FeSiB (Cmcm); r2SCAN; largest site-resolved magnetic moment: 2.49 μB; saturation magnetization: 0.97 T; abs((N_↑ − N_↓)/(N_↑ + N_↓)) at EF: 29 %; energy advantage of parallel spin alignment over the best alternative arrangement: 85 meV per magnetic atom
HgPm6S4 (Cmcm); r²SCAN+rVV10 (remark: 4f moments left out; the magnetic order is undecided); largest site-resolved magnetic moment: 0.07 μB; saturation magnetization: 0.03 T; abs((N_↑ − N_↓)/(N_↑ + N_↓)) at EF: 1 %
SrMnO2I (Cmcm); r²SCAN+U; largest site-resolved magnetic moment: 3.24 μB; saturation magnetization: 0.00 T; energy advantage of parallel spin alignment over the best alternative arrangement: -41 meV per magnetic atom
PdNi4Hf (F-43m); r2SCAN; largest site-resolved magnetic moment: 0.36 μB; saturation magnetization: 0.18 T; abs((N_↑ − N_↓)/(N_↑ + N_↓)) at EF: 55 %; energy advantage of parallel spin alignment over the best alternative arrangement: 4 meV per magnetic atom
Co2CuGe2 (Pnma); r2SCAN; largest site-resolved magnetic moment: 1.09 μB; saturation magnetization: 0.00 T; abs((N_↑ − N_↓)/(N_↑ + N_↓)) at EF: 0.00 %; energy advantage of parallel spin alignment over the best alternative arrangement: -30 meV per magnetic atom
Rh2Sr3O7 (I4/mmm); r2SCAN (remark: the magnetic order is undecided); largest site-resolved magnetic moment: 0.58 μB; saturation magnetization: 0.16 T; abs((N_↑ − N_↓)/(N_↑ + N_↓)) at EF: 91 %; energy advantage of parallel spin alignment over the best alternative arrangement: 0.0 meV per magnetic atom
Cr2C (Pnnm); r2SCAN; largest site-resolved magnetic moment: 1.89 μB; saturation magnetization: 0.00 T; abs((N_↑ − N_↓)/(N_↑ + N_↓)) at EF: 0.00 %; energy advantage of parallel spin alignment over the best alternative arrangement: -76 meV per magnetic atom
IrGd6O12 (R-3); r2SCAN; largest site-resolved magnetic moment: 6.83 μB; saturation magnetization: 0.00 T; energy advantage of parallel spin alignment over the best alternative arrangement: -9 meV per magnetic atom
Y3VO6 (R-3); r2SCAN (remark: the magnetic order is undecided); largest site-resolved magnetic moment: 1.58 μB; saturation magnetization: 0.17 T; energy advantage of parallel spin alignment over the best alternative arrangement: 0.0 meV per magnetic atom
CaMnO3 (Pnma); r2SCAN; largest site-resolved magnetic moment: 2.41 μB; saturation magnetization: 0.00 T; energy advantage of parallel spin alignment over the best alternative arrangement: -42 meV per magnetic atom; vs experiment: ordered moment = 2.75 μB (orthorhombic perovskite, for Mn)
WYO4 (Cmmm); r²SCAN+U; largest site-resolved magnetic moment: 0.44 μB; saturation magnetization: 0.00 T; energy advantage of parallel spin alignment over the best alternative arrangement: -1 meV per magnetic atom
ordered ScMg0.75Zn0.25 (P4/mmm); r2SCAN (remark: the magnetic order is undecided); largest site-resolved magnetic moment: 0.23 μB; saturation magnetization: 0.00 T; abs((N_↑ − N_↓)/(N_↑ + N_↓)) at EF: 0.00 %; energy advantage of parallel spin alignment over the best alternative arrangement: -3 meV per magnetic atom
alpha-Sn2Co3; r2SCAN; largest site-resolved magnetic moment: 1.63 μB; saturation magnetization: 0.64 T; abs((N_↑ − N_↓)/(N_↑ + N_↓)) at EF: 52 %; energy advantage of parallel spin alignment over the best alternative arrangement: 4 meV per magnetic atom
Ti2Nb3 (I4/mmm); r2SCAN; largest site-resolved magnetic moment: 0.80 μB; saturation magnetization: 0.00 T; abs((N_↑ − N_↓)/(N_↑ + N_↓)) at EF: 0.00 %; energy advantage of parallel spin alignment over the best alternative arrangement: -18 meV per magnetic atom
double perovskite OsZnSr2O6; r2SCAN; largest site-resolved magnetic moment: 0.90 μB; saturation magnetization: 0.19 T; abs((N_↑ − N_↓)/(N_↑ + N_↓)) at EF: 100 %; energy advantage of parallel spin alignment over the best alternative arrangement: 29 meV per magnetic atom
RuNiZr2 (Fm-3m); r2SCAN; largest site-resolved magnetic moment: 0.50 μB; saturation magnetization: 0.00 T; abs((N_↑ − N_↓)/(N_↑ + N_↓)) at EF: 0.00 %; energy advantage of parallel spin alignment over the best alternative arrangement: -13 meV per magnetic atom
InMnAgTe3 (Cm); r2SCAN; largest site-resolved magnetic moment: 4.35 μB; saturation magnetization: 0.00 T; energy advantage of parallel spin alignment over the best alternative arrangement: -31 meV per magnetic atom
CrP3O9 (Cc); r²SCAN+U (remark: the magnetic order is undecided); largest site-resolved magnetic moment: 2.43 μB; saturation magnetization: 0.22 T; energy advantage of parallel spin alignment over the best alternative arrangement: -1 meV per magnetic atom
Ni5Fe7 (Cmmm); r2SCAN; largest site-resolved magnetic moment: 3.02 μB; saturation magnetization: 2.03 T; abs((N_↑ − N_↓)/(N_↑ + N_↓)) at EF: 60 %; energy advantage of parallel spin alignment over the best alternative arrangement: 45 meV per magnetic atom
MnMg3O4 (Cmmm); r²SCAN+U; largest site-resolved magnetic moment: 4.22 μB; saturation magnetization: 0.00 T; energy advantage of parallel spin alignment over the best alternative arrangement: -27 meV per magnetic atom
CuC2S2O6F6 (P-1); r²SCAN+U+rVV10; largest site-resolved magnetic moment: 0.78 μB; saturation magnetization: 0.00 T; energy advantage of parallel spin alignment over the best alternative arrangement: -4 meV per magnetic atom
UNiSe3 (Pnma); r2SCAN (remark: the magnetic order is undecided); largest site-resolved magnetic moment: 2.03 μB; saturation magnetization: 0.22 T; abs((N_↑ − N_↓)/(N_↑ + N_↓)) at EF: 69 %; energy advantage of parallel spin alignment over the best alternative arrangement: 3 meV per magnetic atom
Y6Al2O (Fm-3m); r2SCAN; largest site-resolved magnetic moment: 0.07 μB; saturation magnetization: 0.00 T; abs((N_↑ − N_↓)/(N_↑ + N_↓)) at EF: 0.00 %
B2 MnZn (Pm-3m); r2SCAN; largest site-resolved magnetic moment: 3.83 μB; saturation magnetization: 0.00 T; abs((N_↑ − N_↓)/(N_↑ + N_↓)) at EF: 0.00 %; energy advantage of parallel spin alignment over the best alternative arrangement: -25 meV per magnetic atom; vs experiment: Mn0.50Zn0.50 (alloy, β1, CsCl type, Pm-3m): ordered moment = 3.4 μB (for Mn, canted, total Mn moment, neutron diffraction)
PdMnO4 (I41md); r2SCAN; largest site-resolved magnetic moment: 2.38 μB; saturation magnetization: 0.00 T; energy advantage of parallel spin alignment over the best alternative arrangement: -36 meV per magnetic atom
Fe4ZrY (F-43m); r2SCAN; largest site-resolved magnetic moment: 2.56 μB; saturation magnetization: 0.86 T; abs((N_↑ − N_↓)/(N_↑ + N_↓)) at EF: 16 %
Cu3MgO6H6Cl2 (P-3m1); r²SCAN+U (remark: the magnetic order is undecided); largest site-resolved magnetic moment: 0.72 μB; saturation magnetization: 0.18 T; energy advantage of parallel spin alignment over the best alternative arrangement: 0.0 meV per magnetic atom
FeCa2O3Br (P4/nmm); r2SCAN; largest site-resolved magnetic moment: 3.60 μB; saturation magnetization: 0.00 T; energy advantage of parallel spin alignment over the best alternative arrangement: -276 meV per magnetic atom
CrBiO3 (C2/c); r2SCAN; largest site-resolved magnetic moment: 2.39 μB; saturation magnetization: 0.00 T; energy advantage of parallel spin alignment over the best alternative arrangement: -32 meV per magnetic atom; vs experiment: ordered moment = 2.55 μB (for Cr, by neutron diffraction), saturation moment per atom = 0.01 μB (in a saturating field, approximate weak net moment of antiferromagnet, below 120 K)
ZnIrF6 (R-3); r2SCAN (remark: the magnetic order is undecided); largest site-resolved magnetic moment: 0.52 μB; saturation magnetization: 0.12 T; energy advantage of parallel spin alignment over the best alternative arrangement: 0.0 meV per magnetic atom
Ce2Co3Ga5 (Ibam); r2SCAN (remark: the magnetic order is undecided); largest site-resolved magnetic moment: 1.37 μB; saturation magnetization: 0.07 T; abs((N_↑ − N_↓)/(N_↑ + N_↓)) at EF: 19 %
SnMn2O4 (P4322); r²SCAN+U; largest site-resolved magnetic moment: 4.20 μB; saturation magnetization: 0.00 T; energy advantage of parallel spin alignment over the best alternative arrangement: -32 meV per magnetic atom; vs experiment: SnMn2O4 (spinel, Fd-3m): saturation moment per atom = 0.05 μB